{"compound": "Pt2Al3", "space_group": "P-3m1", "system": "Hg substituting for Al (6-fold site), 1 in 18", "method": "PET-OMat-S (machine-learned potential)", "substitution energy [eV]": 2.3}
{"compound": "MnBiVO5", "space_group": "P1", "system": "Hf substituting for V, 1 in 4", "method": "DFT (r2SCAN)", "net spin moment of the cell [μB]": 1, "largest spin moment on one atom [μB]": 4.247}
{"compound": "Al4Mo9Nb3", "space_group": "P-4m2, no. 115", "system": "neutral vacancy on the Mo sublattice (VMo) (site 3 of 3), 32-atom cell, from the pure elements", "method": "vdW-DF2", "remark": "doubtful: it includes the strain energy of another functional's geometry", "defect formation energy [eV]": 1.8}
{"compound": "InCu2Ho(110) surface", "space_group": "Fm-3m, no. 225", "system": "4.6 Å film", "method": "MACE-MPA-0 (machine-learned potential)", "surface energy [J/m²]": 1.0}
{"compound": "MoVSe2Te2", "space_group": "P3m1", "system": "W substituting for Mo, 1 in 4", "method": "r2SCAN+rVV10", "lattice constant a [Å]": 3.446, "lattice constant c [Å]": 13.51, "mean distance from the doped site to its 6 nearest neighbours [Å]": 2.631, "change in volume per atom [%]": 0.072}
{"compound": "Y2SnTe4", "space_group": "C2/m", "system": "(001) surface, 20.3 Å film", "method": "DFT (r2SCAN)", "surface energy [J/m²]": 0.9}
{"compound": "La3ScZn4", "space_group": "P4/mmm", "system": "(110) surface, 9.8 Å film", "method": "hybrid DFT (HSE06)", "remark": "doubtful: it includes the strain energy of another functional's geometry", "surface energy [J/m²]": 0.8}
{"compound": "SnPb4Se4Te(010) surface", "space_group": "Cm, no. 8", "system": "4.3 Å film", "method": "DFT (r2SCAN)", "electron affinity [eV]": 3.2}
{"compound": "Ti5ZnSb2", "space_group": "I4/mcm", "system": "(101) surface, 6.9 Å film", "method": "r2SCAN+SOC", "calculated band gap [eV]": 0.0}
{"compound": "inverse spinel TiCo2O4", "space_group": "Imma, no. 74", "system": "neutral Ti-on-Co antisite defect (TiCo) (6-fold site), 28-atom cell, from the pure elements", "method": "DFT (r2SCAN)", "remark": "not the ground state", "defect formation energy [eV]": -4.4}
{"compound": "B3N2As", "space_group": "R32, no. 155", "method": "r2SCAN+D4+SOC", "energy of formation [eV per atom]": -0.6}
{"compound": "YIn7P8", "space_group": "P4/mmm", "system": "far pair", "method": "MS0", "density of states within about 0.4 eV of the Fermi level [states/eV per atom]": 0.425}
{"compound": "InZnBa(010) surface", "space_group": "C2/m, no. 12", "system": "5.0 Å film", "method": "PET-OMat-S (machine-learned potential)", "surface energy [J/m²]": 0.5}
{"compound": "In2AsSb(110) surface", "space_group": "Pmc2_1, no. 26", "system": "3.9 Å film", "method": "DFT (r2SCAN)", "electron affinity [eV]": 3.6}
{"compound": "BaYZn2Ge2", "system": "(11-20) film, about 8 Å thick (on the ordered crystal's own axes), with Hg for the outermost Zn", "method": "BEEF-vdW", "density of states within about 0.2 eV of the Fermi level [states/eV per atom]": 0.650}
{"compound": "Zn3Mg2S4Te", "space_group": "Cm, no. 8", "system": "neutral interstitial Cu atom (Cu_{i}), 30-atom cell", "method": "N12", "remark": "doubtful: the moment doesn't fit the electron count, so bands are partly filled on this k-mesh", "net spin moment of the cell [μB]": 0.874, "largest spin moment on one atom [μB]": 0.048}
{"compound": "Na5AuBr2Cl2", "space_group": "C2/m", "method": "DFT (r2SCAN)", "hole mass (harmonic mean over directions) [m_e]": 1.282, "energy of mixing from Na5AuCl4 and Na5AuBr4 in the C2/m structure [meV/atom]": 3.820}
{"compound": "IrAg2F6", "space_group": "P-31m, no. 162", "system": "Pb substituting for Ag (PbAg), 8.33% Pb", "method": "hybrid DFT (HSE06)", "net spin moment of the cell [μB]": 5, "largest spin moment on one atom [μB]": 0.516}
{"compound": "SnZnPdIr(100) surface", "space_group": "I-4m2, no. 119", "system": "8.3 Å film", "method": "DFT (r2SCAN)", "mean distance to the nearest neighbour [Å]": 2.643, "distance between the film's outermost nuclei [Å]": 6.834, "shortest distance between two atoms [Å]": 2.570}
{"compound": "AlCo3", "space_group": "Fm-3m, no. 225", "system": "Fe substituting for Co (FeCo) (next to 4 Al and 4 Co), 1 in 24", "method": "SOGGA", "density of states within about 0.4 eV of the Fermi level [states/eV per atom]": 1.177, "spin polarisation near the Fermi level [%]": -64.26, "net spin moment of the cell [μB]": 33.65, "largest spin moment on one atom [μB]": 2.151}
{"compound": "AlRu3Ta4(110) surface", "space_group": "P4/mmm, no. 123", "system": "6.3 Å film", "method": "HSEsol", "calculated band gap [eV]": 0.0}
{"compound": "PdMoTi2", "space_group": "P4/mmm, no. 123", "system": "W substituting for Mo (WMo), 1 in 8", "method": "MS0", "remark": "doubtful: it includes the strain energy of another functional's geometry", "substitution energy [eV]": 0.3}
{"compound": "Bi2AsTe", "space_group": "R-3m, no. 166", "method": "DFT (r2SCAN)", "volume [Å³ per atom]": 30}
{"compound": "AgSbS2", "space_group": "Pnma", "system": "(010) surface, 9.6 Å film", "method": "DFT (PBEsol)", "calculated smallest direct gap [eV]": 1.391, "observed": "bulk AgSbS2 (miargyrite, monoclinic, Cc): band gap 1.72 eV (powder, diffuse reflectance spectroscopy)"}
{"compound": "WTiN(110) surface", "space_group": "I4_1md, no. 109", "system": "4.5 Å film", "method": "DFT (r2SCAN)", "mean distance to the nearest neighbour [Å]": 1.953, "distance between the film's outermost nuclei [Å]": 3.012, "shortest distance between two atoms [Å]": 1.879}
{"compound": "V2Si2O7", "space_group": "Fd-3m, no. 227", "system": "Cl substituting for O (Cl_{O}) (next to 2 Si), 1 in 28", "method": "DFT (r2SCAN)", "lattice constant a [Å]": 9.244, "mean distance from the doped site to its 2 nearest neighbours [Å]": 2.196, "change in volume per atom [%]": 4.189}
{"compound": "AuPd3Fe", "space_group": "C2/c, no. 15", "method": "DFT (r2SCAN)", "density of states within about 0.2 eV of the Fermi level [states/eV per atom]": 0.576, "spin polarisation near the Fermi level [%]": -49.79, "largest spin moment on one atom [μB]": 3.547}
{"compound": "Al8Pt", "space_group": "I4/mmm, no. 139", "method": "vdW-DF2", "density of states within about 0.4 eV of the Fermi level [states/eV per atom]": 0.391}
{"compound": "Al2MoNb3C2", "space_group": "P3m1, no. 156", "system": "Cr substituting for Nb (CrNb) (site 1 of 3), 1 in 12", "method": "N12", "substitution energy [eV]": 1.2}
{"compound": "CsRbSb2S4", "space_group": "C2", "method": "r2SCAN+D4+SOC", "remark": "doubtful: it includes the strain energy of another functional's geometry", "energy of formation [eV per atom]": -0.9}
{"compound": "Sn2V", "space_group": "I4/mcm, no. 140", "method": "DFT (r2SCAN)", "calculated band gap [eV]": 0.0}
{"compound": "Zr3O(10-10) surface", "space_group": "R-3c, no. 167", "system": "4.8 Å film", "method": "optPBE-vdW", "density of states within about 0.2 eV of the Fermi level [states/eV per atom]": 0.955}